Benchmark for MgHPO3·6H2O (R3)

Volume. Calculations give 8.3 Å³/atom with r²SCAN+rVV10. Experiment gives 8.53 Å³/atom (108 K, diffraction).